DFT results

LaTa3O9 (No. 12), uniaxial [001] strain of -1.6% by DFT-PBEsol → average volume per atom 14.0 Å³ per atom; vs experimental value: unstrained LaTa3O9 (Pnma): volume = 12.11 Å³/atom (diffraction)
NaMgAs (No. 129), (001)-plane biaxial strain: -1.2% by DFT-PBE → average volume per atom 23.0 Å³ per atom; vs experimental value: unstrained NaMgAs (P4/nmm): volume = 23.26 Å³/atom (diffraction)
ordered Sn0.5Ge0.5 (No. 186) by GFN1-xTB (tight binding) → average volume per atom 28.3 Å³ per atom
NbSn3S6Se2 (Cm) by DFT-PBEsol → average volume per atom 23.6 Å³ per atom
CdSn3O4 (No. 25) by PBE+D3(BJ) → average volume per atom 17.1 Å³ per atom
alpha-cristobalite silicon dioxide by DFT-PBE → average volume per atom 15.3 Å³ per atom; vs experimental value: volume = 14.36 Å³/atom (301 K, diffraction)
RuCoNiSi6 (No. 156), (10-10)-plane biaxial strain: +1.5% by PET-OMat-S (machine-learned potential) → average volume per atom 13.9 Å³ per atom
PbZrCSe (No. 160) by rev-vdW-DF2 → average volume per atom 23.3 Å³ per atom
cubic gallium(III) arsenide, (001)-plane biaxial strain: +1.5% by bond-order (force field) → average volume per atom 23.1 Å³ per atom; vs experimental value: unstrained GaAs (F-43m): volume = 22.59 Å³/atom (diffraction)
Au2CuSn3 (No. 194) by DFT-r2SCAN → average volume per atom 21.5 Å³ per atom
Hf2TiO6 (No. 71) by MACE-MPA-0 (machine-learned potential) → average volume per atom 10.4 Å³ per atom
lithium tantalate (No. 167), uniaxial [1-100] strain of -2.25% by PW91 → average volume per atom 10.8 Å³ per atom; vs experimental value: unstrained LiTaO3 (R3c): volume = 10.56 Å³/atom (diffraction)
In5BN6 (No. 156) by PET-MAD-S 1.6 (machine-learned potential) → average volume per atom 14.1 Å³ per atom
ordered Ca0.5Ba0.5SnO3 (No. 123) by DFT-PBE → average volume per atom 14.1 Å³ per atom
Cu2MnSnTe4 (I-42m) by MACE-MPA-0 (machine-learned potential) → average volume per atom 30.1 Å³ per atom
NbVWS8 (No. 8), at 1 gigapascals by r2SCAN+D3(BJ) → average volume per atom 25.9 Å³ per atom
WAl5 (No. 182) by LAK → average volume per atom 15.1 Å³ per atom
sphalerite zinc(II) selenide by Stillinger-Weber (force field) → average volume per atom 22.8 Å³ per atom; vs experimental value: volume = 22.76 Å³/atom (diffraction)
ordered Mg0.5Zn0.5Ge2O5 (No. 38) by DFT-r2SCAN → average volume per atom 10.6 Å³ per atom
ordered CdSe0.5Te0.5 (No. 187) by MACE-MPA-0 (machine-learned potential) → average volume per atom 26.4 Å³ per atom
NaCl-type ytterbium monoselenide by r2SCAN+D3(BJ)-ATM → average volume per atom 24.3 Å³ per atom; vs experimental value: volume = 22.67 Å³/atom (diffraction)
ZrCr6AlSn5 (P-6m2) by DFT-PBE → average volume per atom 16.7 Å³ per atom
SnSi4C3Ge2 (No. 156) by DFT-PBE → average volume per atom 15.8 Å³ per atom
EuSrGd4O8 (No. 26) by PBE+U → average volume per atom 15.6 Å³ per atom